Computed values

An antimony-for-zinc substitution in AlGaZnO4 in Imma (1 in 4) was studied in PBE0, where its theoretical widest band gap in the vicinity of the Fermi level equals 1.701 eV and its theoretical energy gap between occupied and unoccupied states equals 0.000 eV.
In experiments on undoped Ga0.25Al0.75As (alloy, F-43m), the band gap is 2.0 eV (300 K, indirect, Schottky barrier photoresponse). Within PBE, a neutral aluminum vacancy defect (site 3 of 6) in ordered Ga0.25Al0.75As in Pm (32-atom cell) is found to have a theoretical widest band gap in the vicinity of the Fermi level of 0.793 eV and a theoretical energy gap between occupied and unoccupied states of 0.000 eV.
Within MS2, H4CoO2Cl2 in C2/m is found to have a theoretical widest band gap in the vicinity of the Fermi level of 2.293 eV and a theoretical energy gap between occupied and unoccupied states of 2.293 eV.
Within PBE+D3(BJ), an antimony-for-sulfur substitution in NbSeSBr2 in C2/m (1 in 6) is found to have a theoretical widest band gap in the vicinity of the Fermi level of 0.383 eV and a theoretical energy gap between occupied and unoccupied states of 0.158 eV.
Within PBEsol, a lead-for-indium substitution in In2GaAlO6 in P-6m2 (1 in 6) (remark: doubtful: the moment doesn't fit the electron count, so bands are partly filled on this k-mesh) is found to have a theoretical widest band gap in the vicinity of the Fermi level of 0.931 eV and a theoretical energy gap between occupied and unoccupied states of 0.000 eV.
Within PBE, an antimony-for-selenium substitution in RbLuSe2 in R-3m (1 in 14) is found to have a theoretical widest band gap in the vicinity of the Fermi level of 1.454 eV and a theoretical energy gap between occupied and unoccupied states of 0.000 eV.
Within HSE03, Hf2SnGeO8 in Immm is found to have a theoretical widest band gap in the vicinity of the Fermi level of 3.511 eV and a theoretical energy gap between occupied and unoccupied states of 3.511 eV.
In the lab, undoped HfO2 (monoclinic, P21/c) shows a band gap of 5.8 eV. A neutral oxygen vacancy defect (4-fold site) in monoclinic HfO2 (24-atom cell) was studied in PBEsol, where its theoretical widest band gap in the vicinity of the Fermi level equals 2.188 eV and its theoretical energy gap between occupied and unoccupied states equals 1.296 eV.
Experiment gives CrSi2 (P6422) a band gap of 0.35 eV. hexagonal CrSi2 was studied in PBE, where its theoretical widest band gap in the vicinity of the Fermi level equals 0.341 eV and its theoretical energy gap between occupied and unoccupied states equals 0.341 eV.
Sn substituting for Ge (6-fold site) in γ-Ge3N4 in Fd-3m (1 in 12) was studied in PBE+rVV10L, where its theoretical widest band gap in the vicinity of the Fermi level equals 1.615 eV and its theoretical energy gap between occupied and unoccupied states equals 1.615 eV.
Ba2LaNbO6 in C2/m was studied in HSE06, where its theoretical widest band gap in the vicinity of the Fermi level equals 4.594 eV and its theoretical energy gap between occupied and unoccupied states equals 4.594 eV.
When WSSe (P3m1) is measured, the optical gap is 1.89 eV (film, 1 layer, 4 K, reflectance contrast and photoluminescence). Within HSE06, WSSe in P-6m2 is found to have a theoretical widest band gap in the vicinity of the Fermi level of 1.398 eV and a theoretical energy gap between occupied and unoccupied states of 1.398 eV.
A neutral N vacancy (next to 1 Ge and 2 Si) in GeSi5N8 in I-4 (28-atom cell) was studied in LDA, where its theoretical widest band gap in the vicinity of the Fermi level equals 1.310 eV and its theoretical energy gap between occupied and unoccupied states equals 0.000 eV.
Within HSE06@PBE, Li3AsO4 in Pmn21 is found to have a theoretical widest band gap in the vicinity of the Fermi level of 6.485 eV and a theoretical energy gap between occupied and unoccupied states of 6.485 eV.
Measurements on undoped MgF2 (P42/mnm) find a band gap of 12.0 eV. An indium-for-magnesium substitution in rutile MgF2 in P42/mnm (1 in 8) was studied in r2SCAN, where its theoretical widest band gap in the vicinity of the Fermi level equals 4.829 eV and its theoretical energy gap between occupied and unoccupied states equals 0.082 eV.
A cadmium-for-indium substitution (next to 1 As and 3 P) in In3GaP3As in Pmm2 (16.7% Cd) was studied in PBEsol, where its theoretical widest band gap in the vicinity of the Fermi level equals 0.357 eV and its theoretical energy gap between occupied and unoccupied states equals 0.000 eV.
Experimentally, GaAl2N3 (alloy, P63mc) has a band gap of 4.87 eV (film, optical transmittance and reflectance). Within HSE06@PBE, a neutral Al vacancy (site 1 of 2) in GaAl2N3 in Cmc21 (48-atom cell) is found to have a theoretical widest band gap in the vicinity of the Fermi level of 2.484 eV, a theoretical energy gap between occupied and unoccupied states of 0.949 eV, a total spin magnetic moment of the cell of 3 μB and a largest local magnetic moment (spin contribution) of 0.227 μB.
When undoped InGaO3 (β-Ga2O3 type, C2/m) is measured, the band gap is 3.3 eV (approximate). Within HSE06@PBE, a neutral In-on-Ga antisite in InGaO3 in R3c (40-atom cell) is found to have a theoretical widest band gap in the vicinity of the Fermi level of 3.341 eV and a theoretical energy gap between occupied and unoccupied states of 3.341 eV.
In experiments on undoped MgSnN2 (alloy, Fm-3m), the band gap is 2.3 eV. A neutral nitrogen vacancy defect (next to 1 Mg and 3 Sn) in MgSnN2 in R3m (28-atom cell) was studied in RPBE, where its theoretical widest band gap in the vicinity of the Fermi level equals 0.549 eV and its theoretical energy gap between occupied and unoccupied states equals 0.000 eV.
A neutral antimony-on-bismuth antisite defect in BiSbS3 in C2 (30-atom cell) was studied in rSCAN, where its theoretical widest band gap in the vicinity of the Fermi level equals 1.195 eV and its theoretical energy gap between occupied and unoccupied states equals 1.195 eV.
Within r2SCAN+rVV10, an indium-for-zinc substitution (site 4 of 4) in Zn3S2Se in R3 (1 in 12) is found to have a theoretical widest band gap in the vicinity of the Fermi level of 1.460 eV and a theoretical energy gap between occupied and unoccupied states of 0.000 eV.
Experiment gives AgAlS2 (I-42d) a band gap of 3.13 eV (chalcopyrite). Within HSE06@PBE, chalcopyrite AgAlS2 is found to have a theoretical widest band gap in the vicinity of the Fermi level of 3.038 eV and a theoretical energy gap between occupied and unoccupied states of 3.038 eV.
Experiment gives undoped Si3N4 (amorphous) a band gap of 5.0 eV (298 K). A carbon-for-nitrogen substitution (site 2 of 2) in β-Si3N4 (6.25% C) was studied in PBEsol, where its theoretical widest band gap in the vicinity of the Fermi level equals 2.530 eV and its theoretical energy gap between occupied and unoccupied states equals 0.253 eV.
Experiment gives WMoS2Se2 (alloy, P63/mmc) an optical gap of 1.74 eV (nanostructure, UV-Vis absorbance). Within PBE+D3(BJ), WMoS2Se2 in P3m1 is found to have a theoretical widest band gap in the vicinity of the Fermi level of 0.735 eV and a theoretical energy gap between occupied and unoccupied states of 0.735 eV.
When BaSnP2O8 (C2/m) is measured, the optical gap is 3.65 eV (UV absorption edge, UV-Vis absorption). Within PBE0, BaSnP2O8 in C2/m is found to have a theoretical widest band gap in the vicinity of the Fermi level of 6.675 eV and a theoretical energy gap between occupied and unoccupied states of 6.675 eV.
Experiment gives Cd0.6Mg0.4Te (alloy, F-43m) a band gap of 2.35 eV (film, 5 K). Within HSE06@PBE, Hg substituting for Cd (site 2 of 3) in Mg2Cd3Te5 in Cm (1 in 9) is found to have a theoretical widest band gap in the vicinity of the Fermi level of 1.747 eV and a theoretical energy gap between occupied and unoccupied states of 1.747 eV.
Within r2SCANh, an antimony-for-tellurium substitution in Cd3TeS2 in Cm (1 in 6) (remark: doubtful: the result may have an error that comes from the set-up or the analysis) is found to have a theoretical widest band gap in the vicinity of the Fermi level of 0.968 eV.
Within HSE06, Sn substituting for Sb (site 1 of 2) in Al5PAs2Sb2 in Cm (1 in 6) is found to have a theoretical widest band gap in the vicinity of the Fermi level of 0.851 eV and a theoretical energy gap between occupied and unoccupied states of 0.000 eV.
In experiments on undoped MgO (Fm-3m), the band gap is 7.67 eV (ground-state structure, not zinc-blende). Within r2SCAN, a neutral magnesium vacancy defect in MgO (54-atom cell) is found to have a theoretical widest band gap in the vicinity of the Fermi level of 5.923 eV and a theoretical energy gap between occupied and unoccupied states of 0.000 eV.
In experiments on Na4FeO4 (P-1), the ordered moment is 3.36 μB (for Fe, 2 K, neutron powder diffraction). Within PBE0, Na4FeO4 in P-1 is found to have a theoretical widest band gap in the vicinity of the Fermi level of 2.912 eV, a theoretical energy gap between occupied and unoccupied states of 2.912 eV and a largest local magnetic moment (spin contribution) of 2.969 μB.
A neutral oxygen vacancy defect (next to 1 Ge, 1 Si and 1 Sn) in SnGe2SiO8 in Cmm2 (24-atom cell) was studied in LDA, where its theoretical widest band gap in the vicinity of the Fermi level equals 1.464 eV and its theoretical energy gap between occupied and unoccupied states equals 1.464 eV.
Within PBEsol0, Sc4C3 in R-3m is found to have a theoretical widest band gap in the vicinity of the Fermi level of 1.521 eV and a theoretical energy gap between occupied and unoccupied states of 1.521 eV.